[r2SCAN+rVV10] ScAsS₃ (space group Pnma): energy of formation = -1.1 eV/atom
[r2SCAN+U] Ba₆Ni₅O₁₅ (space group R32): energy of formation = -2.0 eV/atom
[r2SCAN+rVV10] Sb₃SI₄Cl₃ (space group P3m1): energy of formation = -0.6 eV/atom
[r²SCAN] chalcopyrite ZnGeP₂: energy of formation = -0.3 eV/atom; vs experiment: formation enthalpy = -96.7 kJ/mol
[r²SCAN] Nb₅Se₃Sb (space group I4/m), disordered solid solution: energy of formation = -0.7 eV/atom
[r2SCAN+rVV10] Mo₀.₉₆₇Si₀.₀₃₃Te₂ (space group P6₃/mmc), disordered solid solution: energy of formation = -0.3 eV/atom
[r²SCAN] ZnO₀.₉₂₉Se₀.₀₇₁ (space group P6₃mc), disordered solid solution: energy of formation = -1.5 eV/atom
[r²SCAN] Mg₀.₆₂₅Ni₀.₃₇₅S (space group Fm3̄m), disordered solid solution: energy of formation = -1.2 eV/atom
[r²SCAN] SrSc1.5Tb0.5S4 (space group Pnma), random alloy: energy of formation = -2.3 eV/atom
[r²SCAN] Ti₀.₅Zr₀.₅C (space group Fm3̄m), disordered solid solution: energy of formation = -0.9 eV/atom
[r²SCAN] Y₂IrO₆ (space group P2₁/c): energy of formation = -2.5 eV/atom
[r²SCAN] Nb₀.₇₅Hf₂.₂₅Si₂ (space group P4/mbm), disordered solid solution: energy of formation = -0.8 eV/atom
[r2SCAN+rVV10] BiInSe₃ (space group R3m): energy of formation = -0.6 eV/atom
[r²SCAN] Ta₀.₇₅Nb₂.₂₅B₂ (space group P4/mbm), disordered solid solution: energy of formation = -0.7 eV/atom
[r²SCAN] Sc₄SiSe₃ (space group I4/mmm): energy of formation = -1.6 eV/atom
[r²SCAN] Pd₂In₃ (space group P3̄m1): energy of formation = -0.6 eV/atom; vs experiment: formation enthalpy = -276.2 kJ/mol (powder, 320 K, liquid-tin solution calorimetry)
[r²SCAN] Cu₂CdSi₀.₃₇₅Ge₀.₆₂₅S₄ (space group Pmn2₁), disordered solid solution: energy of formation = -0.6 eV/atom
[r²SCAN] B2 ZrOs: energy of formation = -0.6 eV/atom
[r2SCAN+rVV10] C₁₆H₆Cu₂N₁₆ (space group P2₁/c): energy of formation = 0.2 eV/atom
[r²SCAN] Sc₀.₂₃₃Sr₀.₇₆₇Ge (space group Cmcm), disordered solid solution: energy of formation = -0.7 eV/atom
[r²SCAN] Sc₂Ge₁.₅Si₀.₅O₇ (space group C2/m), disordered solid solution: energy of formation = -2.9 eV/atom
[r²SCAN] BaZr0.476Ti0.524O3 (space group Pm-3m), random alloy: energy of formation = -3.5 eV/atom
[r²SCAN] Ca₂Ge₀.₃₇₅Si₀.₆₂₅O₄ (space group Pnma), disordered solid solution: energy of formation = -3.1 eV/atom
[r²SCAN] YAu2GaAl (space group P4/nmm): energy of formation = -0.7 eV/atom
[r2SCAN+U+rVV10] C₆H₂₄Ba₂N₂NiO₂₄ (space group P1̄): energy of formation = -1.2 eV/atom
[r²SCAN] V₀.₅Ta₀.₅B (space group Cmcm), disordered solid solution: energy of formation = -0.8 eV/atom
[r²SCAN] bilayer nickelate La₃Ni₂O₆: energy of formation = -2.8 eV/atom
[r²SCAN] Nb₃Te₀.₇₅Ga₀.₂₅ (space group Pm3̄n), disordered solid solution: energy of formation = -0.3 eV/atom
[r2SCAN+rVV10] YPSe₂S₂ (space group P1̄): energy of formation = -1.1 eV/atom
[r2SCAN+U] Cr2SiO4 (space group Fddd): energy of formation = -2.4 eV/atom
[r²SCAN] In₀.₈₇₅Mn₀.₁₂₅N (space group P6₃mc), disordered solid solution: energy of formation = -0.1 eV/atom
[r²SCAN] Si₀.₇₃₃Ir₀.₂₆₇C (space group F4̄3m), disordered solid solution: energy of formation = 0.1 eV/atom